{"compound": "rhombohedral CrVF₆", "space_group": "R3̄", "method": "DFT-PBEsol", "enthalpy of formation [eV per atom]": -2.73}
{"compound": "PbGe2SSe2", "space_group": "P3m1", "method": "DFT-PBEsol", "lowest optical-branch frequency at the BZ center (negative for an imaginary mode) [cm-1]": -41.42}
{"compound": "monoclinic Mo₃Ag₄Cu", "space_group": "P2/m", "method": "DFT-PBEsol", "enthalpy of formation [eV per atom]": 0.47}
{"compound": "monoclinic TaPt₂S₄Te₂", "space_group": "C2/m", "method": "TASK", "remark": "doubtful: a missing or small moment may come from starting with too little spin, or none", "electronic density of states near the Fermi level (within about 0.2 eV) [states/eV per atom]": 0.508}
{"compound": "Fe5Ir", "space_group": "Cmmm", "method": "MACE-MPA-0 (machine-learned potential)", "arithmetic mean of the Voigt and Reuss shear moduli [GPa]": 84.38, "E_VRH [GPa]": 220.8, "Poisson's ratio (Hill)": 0.308, "polycrystalline longitudinal sound velocity [km s⁻¹]": 5.411, "v_t (polycrystal) [km s⁻¹]": 2.849, "θ_D from elastic constants [K]": 408.1}
{"compound": "HgO", "space_group": "P3221", "method": "rev-vdW-DF2", "calculated lowest direct bandgap [eV]": 1.201}
{"compound": "tetragonal Ir₂PtCu", "space_group": "P4/mmm", "method": "DFT-HSE06", "lowest optical-branch frequency at the BZ center (negative for an imaginary mode) [cm-1]": 94.24}
{"compound": "tetragonal Nb₃Ir₂", "space_group": "P4/mmm", "method": "PET-OMAD-S (machine-learned potential)", "arithmetic mean of the Voigt and Reuss shear moduli [GPa]": 58.49, "E_VRH [GPa]": 161.2, "elastic stiffness c11 [GPa]": 356.3, "elastic stiffness c12 [GPa]": 102.7, "elastic stiffness c13 [GPa]": 183.3, "elastic stiffness c33 [GPa]": 349.9}
{"compound": "AlB2-type MoB₂", "experiment": "volume = 8.14 Å³/atom (diffraction)", "method": "DFT-PBEsol", "atomic volume [Å³ per atom]": 8.6}
{"compound": "TaNb2Ni2Al7", "space_group": "Cm", "method": "DFT-r2SCAN", "atomic volume [Å³ per atom]": 15.0}
{"compound": "trigonal Zr₂PtS₆", "space_group": "P3̄1m", "system": "+1% biaxial strain in the (0001) plane", "method": "HSE06+D3", "out-of-plane strain ε_⊥ for the (0001) orientation [%]": -0.631}
{"compound": "monoclinic CrCoFe₆Pt₂Ni₆", "space_group": "Cm", "method": "DFT-PBEsol", "remark": "doubtful", "average Cr-site bond length (12 nearest neighbors) [Å]": 2.528}